Simulation summary

## Hg2Zn4S3Se3 (P3m1)
HSE06 hybrid DFT results
formation energy: -0.66 eV/atom

## In2Sn (No. 225)
r2SCAN meta-GGA results
density: 6.266 g/cm³
mean distance to the nearest neighbour: 3.107 Å
lattice constant a: 7.174 Å
mean distance from the Sn site to its 8 nearest neighbours: 3.107 Å

## AgCdAlTe3 (No. 8), +1.6% biaxial strain in the (001) plane
HSE06 hybrid DFT results
volume: 32.8 Å³/atom

## Al7As3P4 (R3m)
SevenNet-l3i5 (machine-learned potential) results
elastic constant C44: 31.47 GPa
Poisson's ratio (Hill average): 0.295
Vickers hardness (empirical estimate): 5.524 GPa
longitudinal speed of sound in a polycrystal: 6.572 km/s
transverse speed of sound in a polycrystal: 3.544 km/s
elastic Debye temperature: 421.0 K

## CuAlF6 (No. 147), -2.4% biaxial strain in the (0001) plane
DFT (PBEsol) results
remark: doubtful
largest spin moment on one atom: 0.960 μB
energy relative to the unstrained cell: 3.060 meV/atom
mean in-plane stress, positive in tension: -1.548 GPa

## Mn2Ir3Zn (No. 123)
DFT (PBEsol) results
remark: not the ground state
density: 16.25 g/cm³
mean distance to the nearest neighbour: 2.554 Å
lattice constant a: 2.664 Å
lattice constant c: 10.83 Å
mean distance from the Mn site to its 12 nearest neighbours: 2.595 Å

## Ga8AsP3Sb4 (C2)
SOGGA11 results
hole mass (harmonic mean over directions): 0.142 m_e

## LaInMgTeSe2 (Pm)
r2SCAN meta-GGA results
density: 4.558 g/cm³
mean distance to the nearest neighbour: 2.845 Å
lattice constant a: 9.250 Å
lattice constant b: 4.463 Å
lattice constant c: 10.14 Å
β of the conventional cell: 101.3 °

## Ti6Nb3FeRu2 (No. 65), -4.5% uniaxial strain along [100]
HSE06 hybrid DFT results
computed band gap: 0.00 eV

## Sr2ZnWO6 (Fm-3m)
DFT (PBEsol) results
remark: doubtful
hole mass (harmonic mean over directions): 0.683 m_e

## K2LiBi (No. 63)
WC results
volume: 36.7 Å³/atom

## SrV2MoO8 (No. 12)
DFT (PBEsol) results
remark: doubtful: it relaxed to a cell whose proportions differ from the given one's by over 8%; without LO-TO splitting
highest zone-center phonon: 937 cm-1

## Y4AuAl3 (Pmm2)
PET-OMat-S (machine-learned potential) results
shear modulus (Hill average): 32.76 GPa
Young's modulus (Hill average): 83.80 GPa
Poisson's ratio (Hill average): 0.279
longitudinal speed of sound in a polycrystal: 4.468 km/s
transverse speed of sound in a polycrystal: 2.474 km/s
elastic Debye temperature: 282.3 K

## Au5Al (No. 123), +0.8% biaxial strain in the (001) plane
SevenNet-l3i5 (machine-learned potential) results
volume: 17.9 Å³/atom

## Ag4SnSiS6 (No. 8)
PET-OMat-S (machine-learned potential) results
volume: 23.4 Å³/atom

## lithium trichlorostannate (No. 6)
r2SCAN meta-GGA results
remark: doubtful
hole mass (harmonic mean over directions): 2.394 m_e

## PS2 (P42nm)
rev-vdW-DF2 results
computed band gap: 0.20 eV

## CuPdAu7 (No. 162)
vdW-DF-cx results
remark: doubtful: it includes the strain energy of another functional's geometry
formation energy: -0.01 eV/atom

## TiSn3S8 (No. 156), +1% uniaxial strain along [1-100]
PBEsol+DMFT results
largest lasting moment of a d shell in the paramagnet: 0.017 μB
largest instantaneous moment of a d shell: 1.412 μB

## VWFe2Co8 (No. 115)
MACE-MPA-0 (machine-learned potential) results
elastic constant C44: 115.5 GPa
Poisson's ratio (Hill average): 0.306
longitudinal speed of sound in a polycrystal: 6.228 km/s
transverse speed of sound in a polycrystal: 3.294 km/s
elastic Debye temperature: 482.1 K

## Mn2FeCo (No. 38), +1% biaxial strain in the (001) plane
PET-MAD-S 1.6 (machine-learned potential) results
energy relative to the unstrained cell: 3.034 meV/atom
mean in-plane stress, positive in tension: 4.627 GPa

## Ti2MnFe (No. 221)
PET-OMat-S (machine-learned potential) results
transverse speed of sound in a polycrystal: 3.343 km/s
elastic Debye temperature: 473.1 K

## NbSi (No. 38)
optB88-vdW results
remark: doubtful: it includes the strain energy of another functional's geometry
energy relative to the Cmmm structure: -18.23 meV/atom

## LaAu2SbAs (No. 129)
r2SCAN+SOC results
density of states within about 0.2 eV of the Fermi level: 0.306 states/eV per atom

## MnCoGe (P63/mmc)
HSE06 hybrid DFT results
remark: doubtful: it includes the strain energy of another functional's geometry
formation energy: -0.06 eV/atom

## CH3N3O2S (No. 2), +3% uniaxial strain along [001]
HSE06+D3 results
longest distance from C to its first shell of neighbours: 1.090 Å
mean transverse strain: -1.387 %

## CdAl4SbAs3Se (No. 6), +1.5% biaxial strain in the (100) plane
HSE06 hybrid DFT results
electron effective mass: 0.12 m_e

## AuIn2 (No. 225), +1.5% uniaxial strain along [111], other dimensions held
HISS results
computed band gap: 0.00 eV
experiment: unstrained AuIn2 (Fm-3m): band gap 0 eV (a metal, no gap)

## La2SbSe (Fd-3m)
PET-OMat-S (machine-learned potential) results
shear modulus (Hill average): 29.46 GPa
Young's modulus (Hill average): 75.83 GPa
highest zone-centre vibration of the computed cell: 151.9 cm⁻¹
energy relative to the R-3m order: -0.194 meV/atom
Poisson's ratio (Hill average): 0.287
longitudinal speed of sound in a polycrystal: 3.966 km/s

## Ta2MoS4Te2 (No. 156)
r2SCAN+D3(BJ) results
density of states within about 0.2 eV of the Fermi level: 0.703 states/eV per atom

## LuGa2Al2 (No. 139), +1% biaxial strain in the (001) plane
HSE06 hybrid DFT results
density of states within about 0.2 eV of the Fermi level: 0.308 states/eV per atom

## BaAgBiTe3 (No. 11)
SCAN+rVV10 results
remark: doubtful: it includes the strain energy of another functional's geometry
formation energy: -0.75 eV/atom